DFT results

cubic CuTlF₃ (Pm3̄m) by DFT (LDA) -> electronic DOS in a window of about ±0.2 eV centered on the Fermi energy 0.355 states/eV per atom, highest spin magnetic moment among all atomic sites 0.000 μB
trigonal ordered MnSe₀.₅Te₀.₅ (P3m1) by MACE-MPA-0 (machine-learned potential) (remark: not the ground state) -> volume per atom 29.6 Å³/atom
tetragonal InFe₆Ge (P4/mmm) by PET-OMat-S (machine-learned potential) -> K0 126 GPa
NiTiO3 (R32), R32 order with 12% unlike pairs by rigid-ion Morse (force field) -> volume per atom 10.8 Å³/atom; vs experimental value: NiTiO3 (R-3): volume = 10.11 Å³/atom (diffraction)
orthorhombic ordered VMo₀.₅W₀.₅S₄ (Pmm2) by DFT (LDA) (remark: doubtful: it includes the strain energy of another functional's geometry) -> formation enthalpy -1.05 eV/atom
hexagonal CoZr₂As₂ (P6₃/mmc) by DFT-PBEsol -> elastic stiffness constant C33 161.8 GPa, elastic stiffness constant C44 103.4 GPa, highest spin magnetic moment among all atomic sites 0.489 μB, polycrystalline Poisson's ratio ν (Hill average) 0.294, aggregate compressional wave velocity VP 5.667 km s⁻¹, shear sound speed (polycrystalline) 3.059 km s⁻¹
MgCu2-type Ni₂Sc, +1% uniaxial strain parallel to [001] by PET-OMAD-S (machine-learned potential) -> volume per atom 13.2 Å³/atom; vs experimental value: unstrained Ni2Sc (Fd-3m): volume = 13.72 Å³/atom (diffraction)
hexagonal AlCoU (P6̄2m), +2.25% isotropic strain within the (0001) plane by DFT-PBEsol -> volume per atom 16.3 Å³/atom
rhombohedral In₂Ir₃Sc₂ (R3m) by PBEsol+SOC -> computed bandgap energy 0.00 eV
cubic PdPtFe₄ (F4̄3m), +2% uniaxial strain parallel to [001] by DFT-PBEsol -> volume per atom 12.4 Å³/atom
tetragonal SnCr₇ (I4/mmm) by DFT-r2SCAN (remark: doubtful) -> volume per atom 14.7 Å³/atom
tetragonal Al₄Co₅ (I4/mmm) by WC -> computed bandgap energy 0.00 eV
BaCaHf2O6 (Fm-3m), on the lattice of BaSrHf2O6 by DFT-PBEsol (remark: doubtful) -> directional harmonic mean hole mass ⟨1/mh*⟩⁻¹ 1.235 mₑ
monoclinic AlMn₅Pt₆ (C2/m) by PBEsol+DMFT (remark: not the ground state) -> maximum PM-phase persistent d-shell moment 3.753 μB, largest instantaneous d-electron local moment 3.881 μB
trigonal PtLaSbO₆ (P312), -2.4% isotropic strain within the (101̄0) plane by DFT-PBEsol -> volume per atom 13.5 Å³/atom
rhombohedral Sn₂MgBaO₆ (R3) by DFT-HSE06 -> volume per atom 13.2 Å³/atom